Calculated properties

According to r2SCAN, Sr₃CaO₄ (space group Pm-3m, no. 221) has a mean electronic relative permittivity of 3.526, a long-wavelength refractive index (mean over directions) of 1.878 and a birefringence (extraordinary less ordinary index) of 0.000. According to PBEsol, GeSi₂ (space group P3m1, no. 156) has a formation energy of 0.0 eV/atom. At the LDA level, Al₃BN₂Sb₂ (space group Cm, no. 8) shows a density of states within about 0.2 eV of the Fermi level of 0.226 states/eV per atom. According to HSE06, In₂SeBr₂Cl₂ (space group Fmmm, no. 69) has a formation energy of -0.5 eV/atom. At the PBEsol level, Ti₂PtPd (space group P4/mmm, no. 123) shows a lattice constant a of 3.945 Å, a lattice constant c of 3.841 Å, a density of 11.03 g/cm³ and a mean distance to the nearest neighbour of 2.753 Å. At the MS-PBEl level, Rh₄CuAl₅ (space group P-6m2, no. 187) shows a formation energy of -0.7 eV/atom. According to HSE06, Ni2AuSn2 (space group P3m1) (at 3 GPa) has a density of states within about 0.2 eV of the Fermi level of 0.289 states/eV per atom. According to PET-OMAD-S (machine-learned potential), Ga₄Al₂N₃P₃ (space group P3m1, no. 156) has a shear modulus (Hill average) of 55.34 GPa, a Young's modulus (Hill average) of 142.7 GPa, an elastic constant C11 of 181.0 GPa, an elastic constant C12 of 72.44 GPa, an elastic constant C13 of 69.03 GPa and an elastic constant C33 of 239.0 GPa. According to r2SCAN, Ag₂Al₂Se₃S (space group C2, no. 5) has a density of 4.734 g/cm³, a mean distance to the nearest neighbour of 2.382 Å, a lattice constant a of 12.22 Å, a lattice constant b of 5.978 Å, a lattice constant c of 5.875 Å and a β of the conventional cell of 118.3 °. At the PBEsol on HSE06 bands + SOC level, SnGeO₄ (space group I-4m2, no. 119) shows an electron mobility at 300 K (mean over directions) of 253.8 cm²/(V s), an electron mobility at 300 K (in the basal plane) of 242.1 cm²/(V s), an electron mobility at 300 K (along c) of 277.3 cm²/(V s), an electron mobility at 300 K (in the strained plane, on average) of 242.1 cm²/(V s) and an electron mobility at 300 K (normal to the strained plane) of 277.3 cm²/(V s). According to r2SCAN-L, Ag₂B (space group Pnnm, no. 58) (on the lattice of Pd2B) has a density of states within about 0.4 eV of the Fermi level of 0.477 states/eV per atom. At the SCAN level, SrCaSn₂O₆ (space group Imm2, no. 44) (remark: doubtful: it includes the strain energy of another functional's geometry) shows a formation energy of -2.5 eV/atom. According to r2SCAN+D3(BJ)-ATM, InGa₂AlAs₄ (space group R3m, no. 160) (on the lattice of InGa2AlP4) (remark: doubtful) has a mean electronic relative permittivity of 9.843 and a long-wavelength refractive index (mean over directions) of 3.137. At the vdW-DF-C09 level, Mn₃SnGe₂ (space group P6/mmm, no. 191) (remark: doubtful: it includes the strain energy of another functional's geometry) shows a formation energy of -0.1 eV/atom. According to LDA, Cs₂CdS₂ (space group Ibam, no. 72) (-0.8% biaxial strain in the (010) plane) has a volume of 32 Å³/atom. According to PET-OMat-S (machine-learned potential), HfCoNiIn (space group I-4m2, no. 119) has a volume of 15 Å³/atom. At the HISS level, Cd₅S₄Te (space group I-4m2, no. 119) shows a volume of 27 Å³/atom. At the r2SCAN0 level, NaHgBiBr₃Cl₃ (space group P1, no. 1) shows a computed band gap of 4.9 eV. At the r2SCAN level, KRbAuBr₃Cl (space group Pm, no. 6) (remark: without LO-TO splitting) shows a highest zone-center phonon of 233 cm-1. At the SCAN level, Mg₅TiAl₂ (space group C222, no. 21) shows a magnetic moment of 0.3 μB/atom. At the r2SCAN level, θ-Al2O3 (space group C2/m) (+1.6% uniaxial strain along [100]) shows a volume of 9 Å³/atom. When unstrained Al2O3 (C2/m) is measured, the volume is 9.37 Å³/atom (diffraction). At the PET-OMat-S (machine-learned potential) level, CrSnO₂ (space group P6₃/mmc, no. 194) (+0.75% biaxial strain in the (11-20) plane) shows a volume of 14 Å³/atom. According to r2SCAN, BaSnO₃ (space group Imma, no. 74) has a volume of 14 Å³/atom. As measured, BaSnO3 (Pm-3m) has a volume of 13.87 Å³/atom (diffraction). At the HSE06 level, InAl3As4 (space group Amm2) shows a computed band gap of 1.9 eV. According to HSE06, rocksalt SnSe (-4.5% uniaxial strain along [111], other dimensions held) has a computed band gap of 0.0 eV. When unstrained SnSe (Pnma) is measured, the band gap is 0.91 eV (300 K, optical absorption edge). At the MS-PBEl level, CdMgSSe (space group R3m, no. 160) (+0.75% biaxial strain in the (0001) plane) shows an energy relative to the unstrained cell of 0.706 meV/atom and a mean in-plane stress, positive in tension of 0.681 GPa. At the PBEsol level, RbLaPbF₆ (space group P3, no. 143) (on the lattice of CsLaPbF6) shows a lowest optical phonon at the zone centre (negative if imaginary) of 29.07 cm⁻¹, a mean electronic relative permittivity of 2.875, a long-wavelength refractive index (mean over directions) of 1.696 and a birefringence (extraordinary less ordinary index) of 0.030. At the vdW-DF-cx level, TlCu₂InCl₆ (space group R-3, no. 148) (at 1 GPa) (remark: doubtful: it relaxed to a cell whose proportions differ from the given one's by over 8%; without LO-TO splitting) shows a highest zone-center phonon of 283 cm-1. According to optB88-vdW, MnNiO₂ (space group Cmmm, no. 65) (remark: doubtful: it includes the strain energy of another functional's geometry) has a formation energy of -1.2 eV/atom. According to r2SCAN, CsInBr₃ (space group Imm2, no. 44) (-3% biaxial strain in the (001) plane) has a volume of 43 Å³/atom. According to HSE12s, DyIrSi₃ (space group I4mm, no. 107) has a volume of 17 Å³/atom. At the OFR2 level, WMoPt₂ (space group Cmmm, no. 65) shows a formation energy of -0.2 eV/atom.